DFT results

Formula & Space group & System & Method & Remark & Volume [Å³ per atom] & experiment \\
\hline
SnSi4C3Ge2 & R3m & at 1.5 GPa & DFT (PBE) & - & 15.5 & - \\
BiFeMn & P6̄2m & - & r2SCAN meta-GGA & - & 18.7 & - \\
W2S3Se & Cm & +1% biaxial strain in the (100) plane & PBE+D3(BJ) & - & 18.3 & - \\
CrN₃NbTi & P3m1 & - & DFT (PBEsol) & - & 9.4 & - \\
Mg2PbP2 & P-4m2 & - & PET-MAD-S 1.6 (machine-learned potential) & - & 22.2 & - \\
B₄C₄CuLi₃ & P2/m & uniaxially strained by +3% along [001] & PET-OMat-S (machine-learned potential) & - & 8.1 & - \\
ZnGeN2 & P3m1 & - & revPBE & - & 12.2 & ZnGeN2 (Pna21): volume = 11.40 Å³/atom (diffraction) \\
BiSn & P6₃/mmc & - & DFT (PBE) & - & 32.6 & - \\
GeO₄Si & P2₁/c & uniaxially strained by +1% along [001] & rigid-ion Morse (force field) & - & 8.9 & - \\
WMoC & I-4m2 & -0.8% uniaxial strain along [110] & DFT (PBEsol) & - & 12.1 & - \\
ZrGeO4 & P4/nbm & - & DFT (PBEsol) & - & 10.2 & ZrGeO4 (I41/a): volume = 10.41 Å³/atom (diffraction) \\
GeSi₅W₃ & Fmm2 & at 16 GPa & PET-MAD-S 1.6 (machine-learned potential) & - & 12.7 & - \\
spinel cadmium chromium sulfide & - & -0.5% biaxial strain parallel to (001) & PET-OMat-S (machine-learned potential) & - & 19.5 & unstrained CdCr2S4 (Fd-3m): volume = 19.05 Å³/atom (diffraction) \\
Al₂PSb & P3m1 & - & r2SCAN meta-GGA & - & 24.7 & - \\
CdHgSe2 & P-4m2 & +1% biaxial strain in the (001) plane & SevenNet-l3i5+D3(BJ) (machine-learned potential) & - & 29.3 & - \\
MoNbO₈Ti₂ & C2/m & - & DFT (PBEsol) & - & 10.9 & - \\
CdHg₂Te₃ & C2 & - & PET-OMat-S (machine-learned potential) & - & 33.8 & - \\
AlAs₂Ga₅P₄ & P3m1 & - & DFT (PBEsol) & - & 21.6 & - \\
Ca3GeS & Pnma & - & MACE-MPA-0 (machine-learned potential) & - & 28.4 & - \\
InLaLi₂ & Fm3̄m & - & MACE-MPA-0 (machine-learned potential) & - & 22.2 & - \\
AsHf₃V₆W₄ & P6₃/mmc & - & DFT (PBE) & - & 17.3 & - \\
tetragonal diplatinum silicide & - & at 2.5 GPa & SevenNet-l3i5 (machine-learned potential) & doubtful & 15.6 & Pt2Si (I4/mmm) at ambient pressure: volume = 15.49 Å³/atom (diffraction) \\
InN₄Sc₂Y & I4̄m2 & uniaxially strained by -3% along [110] & DFT-LDA & - & 11.9 & - \\
Al₂C₂Nb₃Zr & P3m1 & at 6 GPa & r2SCAN meta-GGA & - & 14.7 & - \\
HfS₃TaTe & P3m1 & at 0.5 GPa & r2SCAN+D3(BJ) & - & 22.5 & - \\
tantalum diarsenide & I4/mmm & - & DFT (PBEsol) & - & 16.3 & - \\
α-quartz SiO2 & P3221 & +0.5% biaxial strain in the (0001) plane & PET-MAD-S 1.6 (machine-learned potential) & - & 12.8 & unstrained SiO2 (P3221): volume = 12.57 Å³/atom (diffraction) \\
forsterite (magnesium orthosilicate) & Pnma & uniaxially strained by -0.8% along [100] & r2SCAN meta-GGA & - & 10.2 & unstrained Mg2SiO4 (Pnma): volume = 10.34 Å³/atom (296 K, diffraction) \\
Mg₃O₄Zn & C2/m & 46% unlike-species pairs, C2/m ordering & DFT (PBEsol) & - & 9.4 & - \\
SrYbMg4Sb4 & P2/m & - & PET-OMat-S (machine-learned potential) & - & 28.7 & - \\
Ge₅Si₃ & P3m1 & at 2 GPa & DFT (PBEsol) & - & 21.5 & - \\
rutile vanadium dioxide & P4₂/mnm & - & DFT (PBE) & - & 10.0 & volume = 9.77 Å³/atom (diffraction) \\